Computed values

| crystal | space group | case | theory | remark | result | observed |
|---|---|---|---|---|---|---|
| ordered BiSbSe0.5Te2.5 | No. 12 | - | PET-MAD-S 1.6+D3(BJ) (machine-learned potential) | - | bulk modulus B 30 GPa | - |
| AuSn2 | No. 139 | (001) slab, film 19.4 angstroms in thickness | MACE-MPA-0 (machine-learned potential) | - | surface formation energy 0.28 J m-2 | - |
| InAlPAs | P3m1 | (11-20) surface, 10.3 Å film | DFT-PBE | - | ionization potential (IP) 5.13 eV | - |
| SnZnSe2 | No. 160 | freestanding sheet, 3 ML | DFT-PBE | doubtful | ionization potential (IP) 4.01 eV | - |
| C16 Zr2Rh | - | (101) slab, film 8.4 angstroms in thickness | DFT-r2SCAN | - | surface formation energy 1.81 J m-2 | - |
| MnInV2O8 | No. 12 | - | MACE-MPA-0 (machine-learned potential) | - | highest Γ-point phonon frequency of the simulation cell 870.7 cm-1 | - |
| CdSnS3 | No. 148 | - | B3LYP | - | calculated largest Eg near the Fermi energy 1.607 eV; calculated ε(lowest unoccupied) − ε(highest occupied) 1.607 eV | - |
| NbW2MoSe8 | No. 187 | Bi-for-W substitution, dopant: Bi, 25% | DFT (LDA) | - | average DOS within approximately ±0.4 eV of the Fermi level 0.310 states/eV per atom | - |
| orthorhombic tridymite (SiO2) | C2221 | (110) surface, 4.4 Å film | r2SCAN+rVV10 | - | electron affinity (EA) 2.58 eV | SiO2 (phase not stated): electron affinity 0.9 eV |
| TiZrS3Se | P3m1 | V substituting for Zr, 1 in 4 | DFT-HSE06 | doubtful: the moment doesn't fit the electron count, so bands are partly filled on this k-mesh | calculated ε(lowest unoccupied) − ε(highest occupied) 0.000 eV; total spin moment per cell 2 μB; maximum site-projected spin moment 1.560 μB | - |
| GaInO3 | No. 161 | - | MACE-MPA-0 (machine-learned potential) | - | atomic volume 11.4 Å^3/atom | GaInO3 (P63/mmc): volume 11.42 Å³/atom (diffraction) |
| NaNCO | No. 160 | (11-20) slab, film 5.2 angstroms in thickness | r2SCAN+rVV10 | - | electron affinity (EA) 1.23 eV | - |